First-principles data

r²SCAN run on Y6SnS4 (Cmcm) finished: magnetic moment = 0.00 Bohr magnetons per atom
r²SCAN run on (0 1 1)-oriented BaSiSe2S surface (Pnma) (remark: may be polar) finished: surface formation energy = 0.53 J/m²
r²SCAN run on Ac5Si4 (Pnma) finished: magnetic moment = 0.10 Bohr magnetons per atom
r2SCAN+rVV10 run on Bi10MnTe7 (C2/m) finished: formation energy = -0.20 eV atom⁻¹
HSE06 run on LiAgBeGeS4 (Pc) finished: average volume per atom = 19.3 Å3/atom
r²SCAN run on (2 1 1)-oriented YB6 surface (Pm-3m) finished: workfunction = 4.42 eV [measured: YB6 (Pm-3m): work function 2.22 eV (thermionic emission)]
RPBE run on (0001)-oriented NaTi3W2N6 surface (R-3m), slab: large finished: Ead of H using RPBE = -0.88 eV, OH adsorption energy using the revised PBE functional of Hammer, Hansen and Nørskov = -1.45 eV, DFT-RPBE adsorption energy of atomic hydrogen minus that of OH = 0.57 eV
HSE06 run on NaAgGa2O4 (P2_1) finished: magnetic moment = 0.00 Bohr magnetons per atom
r²SCAN run on ZrZnGa22As24 (P1) finished: average volume per atom = 23.0 Å3/atom
r²SCAN run on Sr2Pd12P7 (P-3) finished: compression modulus = 133 GPa
r²SCAN run on Ni5Cu12O (P-4m2) finished: formation energy = -0.02 eV atom⁻¹
r²SCAN run on CdSb2O4 (P4_2/mbc) finished: electron effective mass = 0.96 m_e
r²SCAN run on VNiPt (Cmcm) finished: shear modulus G = 99 GPa, modulus of elasticity in tension = 260 GPa
r²SCAN run on HfTaN2 (Pbcm), helium interstitial (He(i)) finished: binding energy of an extra helium atom to the host lattice = -4.07 eV, relaxation volume Ω_rel of an interstitial helium atom = 4.9 Å3, net spin moment change of the simulation cell after inserting one helium atom = 0.00 Bohr magnetons
r2SCAN+rVV10 run on K2H6C3(HCO3)2 (C2/c) finished: volumetric mass density = 1.84 g/cm³, E_hull (compound itself excluded from the hull) = 58 meV per atom, crystal binding energy relative to isolated atoms = 4.63 eV atom⁻¹
r2SCAN+rVV10 run on (0 1 0)-oriented Tl2InSe3 surface (Ibam) finished: surface formation energy = 0.34 J/m²
r2SCAN+rVV10 run on Sr2PtBON (P4/nmm) finished: volumetric mass density = 7.30 g/cm³, crystal binding energy relative to isolated atoms = 5.72 eV atom⁻¹, D(EF) = 0.071 per eV per atom
r²SCAN run on Hf5W2C6O2 (R-3m) finished: average volume per atom = 11.9 Å3/atom
r²SCAN run on HgAs2O6 (P-31m) finished: formation energy = -1.14 eV atom⁻¹
HSE06 run on LiCu2SbS4 (I-42m) finished: calculated Eg = 1.51 eV
r²SCAN run on KSc2Hf3B8O2 (P-3m1) finished: formation energy = -1.46 eV atom⁻¹
r²SCAN run on PrRu2Si2 (P4/nmm) (remark: 4f moments left out) finished: magnetic moment = 0.00 Bohr magnetons per atom [measured: PrRu2Si2 (I4/mmm): net moment 0.54 μB/atom (by magnetisation measurements, on a single crystal)]
r²SCAN run on RePt7 (Fm-3m) finished: formation energy = 0.04 eV atom⁻¹
r²SCAN run on (10-11)-oriented Sr3Ca2Pb3 surface (P6_3/mcm) finished: surface formation energy = 0.58 J/m²